[GFN1-xTB (tight binding)] ZrS2 (Pca21): hole mass (harmonic mean over directions) = 0.796 m_e
[LDA] Ni3Al5 (P4/mmm), -2% biaxial strain in the (001) plane (remark: doubtful: the k-mesh, or the interpolation on it, may be too coarse): density of states within about 0.2 eV of the Fermi level = 0.273 states/eV per atom
[PET-OMat-S (machine-learned potential)] zinc-blende FeN (F-43m), +1.6% uniaxial strain along [110] (remark: without LO-TO splitting): highest zone-center phonon = 609 cm⁻¹
[PET-OMat-S (machine-learned potential)] KScSn2O6 (Pmm2), +0.75% biaxial strain in the (010) plane: energy relative to the unstrained cell = 0.953 meV/atom, mean in-plane stress, positive in tension = 1.418 GPa
[PBE] MgO2Sn, 2D sheet: mean in-plane Young's modulus of the sheet = 52.35 N/m
[LDA] tetragonal ordered In0.5Al0.5Bi (P-4m2): volume = 34.1 Å³ per atom
[PBE] AuInO3 (C2/c): lattice constant a = 4.104 Å, lattice constant b = 10.92 Å, lattice constant c = 6.679 Å, density = 8.370 g/cm³, β of the conventional cell = 107.5 °, shortest distance from In to its first shell of neighbours = 2.173 Å
[LAK] orthorhombic MgNa2Se2 (Ibam): electron effective mass = 0.25 electron masses
[LDA] tetragonal AlAsO4 (I-4): lowest optical phonon at the zone centre (negative if imaginary) = 149.5 cm⁻¹
[PBE] orthorhombic InN3Sc2 (Immm): static dielectric constant = 49.1
[SCAN] tetragonal CuS4Y2 (I4/mmm) (remark: doubtful): density of states within about 0.2 eV of the Fermi level = 0.154 states/eV per atom
[PBE] Ni (Fm-3m), +1.5% biaxial strain in the (001) plane: density of states within about 0.2 eV of the Fermi level = 1.724 states/eV per atom, mean Fermi velocity = 2.745 10⁵ m/s, spin polarisation near the Fermi level = -80.00 %, largest spin moment on one atom = 0.667 μB, energy relative to the unstrained cell = 3.608 meV/atom, mean in-plane stress, positive in tension = 3.447 GPa; vs lab value: unstrained Ni (Fm-3m): ordered moment = 0.6 μB (for Ni, reduced to saturation at 0 K)
[PBE] hexagonal CDy2Mn3Sm3 (P6_3/mcm): volume = 23.6 Å³ per atom
[PBEsol] monoclinic ordered Ge0.5Si0.5O2 (Cc), biaxially strained by -1% in the (100) plane: volume = 14.8 Å³ per atom
[PBEsol] Ga3AlPAs3 (Cm), +1.6% biaxial strain in the (010) plane: volume = 22.6 Å³ per atom
[PBE+rVV10L] B2 HgLa (remark: without LO-TO splitting): highest zone-center phonon = 76 cm⁻¹
[LDA (VWN)] tetragonal INa (I4_1/amd) (remark: doubtful: it includes the strain energy of another functional's geometry): energy relative to the rocksalt structure = 145.2 meV/atom
[PW91] monoclinic CO4Si (C2): calculated band gap = 4.68 eV
[PBE] GeSi4 (R3m): calculated smallest direct gap = 1.289 eV
[PBE] orthorhombic Ca5Fe2Sb6 (Pbam): largest spin moment on one atom = 2.800 μB
[PET-OMat-S (machine-learned potential)] cubic CoNi3Si8 (Pm-3m): formation energy = -0.40 eV per atom
[PBEsol] NiVTe4 (P21/m), +2.4% uniaxial strain along [010], other dimensions held: mean distance to the nearest neighbour = 2.570 Å, shortest distance from Te to its first shell of neighbours = 2.540 Å, longest distance from Te to its first shell of neighbours = 2.720 Å
[r2SCAN] tetragonal Hf2MoN5Nb2 (I4mm): density of states within about 0.2 eV of the Fermi level = 0.380 states/eV per atom
[PBEsol] rhombohedral GaInS3 (R32), biaxially strained by +1.6% in the (0001) plane (remark: doubtful: the gap is so narrow that the bands may be inverted): hole mass (harmonic mean over directions) = 0.659 m_e
[PBE] L12 FePt3: magnetic moment = 1.08 μB per atom; vs lab value: Fe0.25Pt0.75 (alloy, Fm-3m): saturation moment per atom = 0.94 μB (4.2 K, magnetization)
[LDA] A15 Nb3Pt (Pm-3n): calculated band gap = 0.00 eV; vs lab value: band gap = 0 eV (A15, a metal, no gap)
[PBE+U] Gd2Ir2O5S2 (I4/mmm): formation energy = -1.84 eV per atom
[PBE] L10 NiFe (P4/mmm): density of states within about 0.2 eV of the Fermi level = 0.637 states/eV per atom, mean Fermi velocity = 4.637 10⁵ m/s, spin polarisation near the Fermi level = -46.49 %, largest spin moment on one atom = 2.658 μB; vs lab value: Fe0.5Ni0.5 (alloy, Fm-3m): ordered moment = 2.6 μB (for Fe, neutron diffraction and magnetometry)
[PBEsol] monoclinic ordered CsO3I0.5Br0.5 (Cm), biaxially strained by -2% in the (001) plane (remark: without LO-TO splitting): highest zone-center phonon = 784 cm⁻¹
[HSE06] SiGe (Pmm2): calculated band gap = 1.17 eV; vs lab value: Si0.5Ge0.5 (alloy, amorphous): optical gap = 1.43 eV (film, hydrogenated a-Si,Ge:H, about 50 at.% Ge, magnetron sputtered, Tauc plot)
[CHGNet 0.3.0 (machine-learned potential)] monoclinic La2MgO6Ti (P2_1/c), -1.6% uniaxial strain parallel to [100]: energy relative to the unstrained cell = 1.547 meV/atom, uniaxial stress, positive in tension = -2.426 GPa
[PBEsol] tetragonal O6SnSr2Zr (P4/mmm): volume = 13.7 Å³ per atom